Computed values

GdBiMn2O6 (space group Pmc21); DFT-r2SCAN (remark: the magnetic order is undecided); largest site-resolved magnetic moment 6.86 μ_B; net magnetization 0.10 T
AcCoO3 (space group Imma); DFT-HSE06; largest site-resolved magnetic moment 3.02 μ_B; net magnetization 0.00 T
Ni2PdF6 (space group P42/mnm); r²SCAN+U; largest site-resolved magnetic moment 1.74 μ_B; net magnetization 0.00 T; E(lowest non-FM order) − E(FM) -33 meV per magnetic atom
MoNaO3 (space group Pm-3m); DFT-r2SCAN (remark: the magnetic order is undecided); largest site-resolved magnetic moment 0.09 μ_B; net magnetization 0.03 T; Fermi-level spin polarization magnitude 5 %; E(lowest non-FM order) − E(FM) 1 meV per magnetic atom
ZnMnC2O6 (space group R-3); r²SCAN+U; largest site-resolved magnetic moment 4.31 μ_B; net magnetization 0.00 T; E(lowest non-FM order) − E(FM) -1 meV per magnetic atom
Ir2CoW (space group Cmcm); DFT-r2SCAN; largest site-resolved magnetic moment 1.57 μ_B; net magnetization 0.00 T; Fermi-level spin polarization magnitude 0.0 %; E(lowest non-FM order) − E(FM) -48 meV per magnetic atom
MnBO3 (space group C2/c); r²SCAN+U; largest site-resolved magnetic moment 3.41 μ_B; net magnetization 1.02 T; E(lowest non-FM order) − E(FM) 7.6 meV per magnetic atom
VTl3I6 (space group R3); r²SCAN+U+rVV10 (remark: the magnetic order is undecided); largest site-resolved magnetic moment 2.01 μ_B; net magnetization 0.06 T; E(lowest non-FM order) − E(FM) 0.0 meV per magnetic atom
WCrO4 (space group Cmmm); r²SCAN+U; largest site-resolved magnetic moment 2.47 μ_B; net magnetization 0.73 T; E(lowest non-FM order) − E(FM) 12 meV per magnetic atom
Sn5GaMn6Lu (space group P-6m2); DFT-r2SCAN; largest site-resolved magnetic moment 3.64 μ_B; net magnetization 0.00 T; Fermi-level spin polarization magnitude 0.0 %; E(lowest non-FM order) − E(FM) -28 meV per magnetic atom
Mn3K4F11 (space group Pm); r²SCAN+U; largest site-resolved magnetic moment 4.21 μ_B; net magnetization 0.16 T; E(lowest non-FM order) − E(FM) -26 meV per magnetic atom
RbNaCoO(PO4) (space group P21/m); DFT-r2SCAN; largest site-resolved magnetic moment 2.59 μ_B; net magnetization 0.00 T; E(lowest non-FM order) − E(FM) -290 meV per magnetic atom
WFe3N4 (space group Pmn2_1); r²SCAN+rVV10; largest site-resolved magnetic moment 3.16 μ_B; net magnetization 0.00 T; E(lowest non-FM order) − E(FM) -102.3 meV per magnetic atom
VCrFe2O6 (space group R-3); DFT-r2SCAN; largest site-resolved magnetic moment 3.73 μ_B; net magnetization 0.59 T; E(lowest non-FM order) − E(FM) -244 meV per magnetic atom
VFeO3 (space group R32); r²SCAN+U; largest site-resolved magnetic moment 3.92 μ_B; net magnetization 0.69 T; E(lowest non-FM order) − E(FM) -128.8 meV per magnetic atom; vs lab value: VFeO3 (phase not stated): saturation moment per atom 0.03 μB (4.2 K, at 11 kG, weak net moment, vibrating coil magnetometer)
MnRbH3 (space group P6_3/mmc); DFT-r2SCAN; largest site-resolved magnetic moment 3.54 μ_B; net magnetization 0.00 T; E(lowest non-FM order) − E(FM) -32 meV per magnetic atom
RuCrSr2O6 (space group P4/mmm); r²SCAN+U; largest site-resolved magnetic moment 2.23 μ_B; net magnetization 0.00 T; E(lowest non-FM order) − E(FM) -248 meV per magnetic atom
Fe4Co3Ir (space group Im-3m); DFT-r2SCAN; largest site-resolved magnetic moment 3.20 μ_B; net magnetization 2.27 T; Fermi-level spin polarization magnitude 35 %; E(lowest non-FM order) − E(FM) 170 meV per magnetic atom
MoAu2 (space group Immm); DFT-r2SCAN; largest site-resolved magnetic moment 1.88 μ_B; net magnetization 0.00 T; Fermi-level spin polarization magnitude 0.0 %; E(lowest non-FM order) − E(FM) -69 meV per magnetic atom
Ti4Fe9Mg3O24 (space group P1); r²SCAN+U; largest site-resolved magnetic moment 3.97 μ_B; net magnetization 0.00 T; E(lowest non-FM order) − E(FM) -29 meV per magnetic atom
FeNiNa2O4 (space group P2/m); DFT-r2SCAN; largest site-resolved magnetic moment 3.84 μ_B; net magnetization 0.44 T; Fermi-level spin polarization magnitude 100 %; E(lowest non-FM order) − E(FM) -41 meV per magnetic atom
Sm4Mn2FeB6 (space group R-3m); DFT-r2SCAN (remark: 4f moments left out); largest site-resolved magnetic moment 3.29 μ_B; net magnetization 0.00 T; Fermi-level spin polarization magnitude 0.0 %; E(lowest non-FM order) − E(FM) -26.4 meV per magnetic atom
NiMnSb2 (space group P-3m1); r²SCAN+rVV10; largest site-resolved magnetic moment 3.79 μ_B; net magnetization 0.00 T; Fermi-level spin polarization magnitude 0.0 %; E(lowest non-FM order) − E(FM) -43 meV per magnetic atom
LiNi5O5F (space group P4/mmm); r²SCAN+U; largest site-resolved magnetic moment 1.66 μ_B; net magnetization 0.00 T; E(lowest non-FM order) − E(FM) -102 meV per magnetic atom
VMnLiO4 (space group I2_12_12_1); r²SCAN+U; largest site-resolved magnetic moment 4.02 μ_B; net magnetization 0.00 T; E(lowest non-FM order) − E(FM) -4 meV per magnetic atom
CaCoSiO4 (space group Pnma); DFT-r2SCAN (remark: the magnetic order is undecided); largest site-resolved magnetic moment 2.59 μ_B; net magnetization 0.41 T
Fe2Mn2Ge (space group P4/nmm); DFT-r2SCAN; largest site-resolved magnetic moment 3.53 μ_B; net magnetization 0.00 T; Fermi-level spin polarization magnitude 0.0 %; E(lowest non-FM order) − E(FM) -60 meV per magnetic atom
FrFe2F7 (space group P4/mmm); r²SCAN+U; largest site-resolved magnetic moment 4.03 μ_B; net magnetization 0.00 T; E(lowest non-FM order) − E(FM) -132 meV per magnetic atom
MnLiO2 (space group Pnma); r²SCAN+U; largest site-resolved magnetic moment 3.30 μ_B; net magnetization 0.00 T; E(lowest non-FM order) − E(FM) -47 meV per magnetic atom; vs lab value: MnLiO2 (Pmmn): ordered moment 3.69 μB (for Mn, 11 K, neutron powder diffraction)
LaCoO3 (space group Cm); r²SCAN+U; largest site-resolved magnetic moment 2.77 μ_B; net magnetization 0.00 T; E(lowest non-FM order) − E(FM) -33 meV per magnetic atom; vs lab value: LaCoO3 (phase not stated): saturation moment per atom 0.14 μB (film, 10 K, epitaxially strained on LSAT(111))
NiB2O4 (space group C2/c); r²SCAN+U; largest site-resolved magnetic moment 1.71 μ_B; net magnetization 0.00 T; E(lowest non-FM order) − E(FM) -7 meV per magnetic atom
Rb2LiTiF6 (space group Fm-3m); r²SCAN+U (remark: the magnetic order is undecided); largest site-resolved magnetic moment 0.72 μ_B; net magnetization 0.08 T; E(lowest non-FM order) − E(FM) 0.0 meV per magnetic atom